Calculated properties

Crystal & Symmetry & System & Functional & Result & expt. \\
\hline
ScPd2Hg & No. 225 & (110) slab & r2SCAN+rVV10 & work function φ 4.21 eV & - \\
Pt3Ru/Ru(0001), 250 °C, 100 Pa & - & - & our DFT code (PBE) & minimum energy change for swapping with a second-layer atom 0.68 eV; E_a(O + H) 0.64 eV; log10 t_clean (t_clean in seconds) -4.72 & - \\
phosphorus trioxide & No. 217 & - & r2SCAN meta-GGA & net magnetization 0.00 Bohr magnetons per atom & - \\
half-Heusler ZrIrSb & - & - & evGW0 & calculated electronic band gap 1.91 eV & optical gap 1.9 eV (diffuse reflectance) \\
β-PrZnPO & - & - & r2SCAN meta-GGA & volume 18.1 Å³/atom & - \\
K3Bi4Te8 & No. 166 & - & r2SCAN meta-GGA & volume 38.3 Å³/atom & - \\
C point defect in the Al12Ga24N36 host & - & - & VASP (HSE06 on PBE+U geometries) & trap energy E_T − E_V 1.220 eV; T_peak (DLTS) 574 K; emission energy 2.30 eV; radiative capture coefficient C_n 0.379 10⁻¹³ cm³/s & - \\
orthorhombic dicalcium silicide & - & (100) slab & r2SCAN meta-GGA & E_surf 0.75 J/m^2 & - \\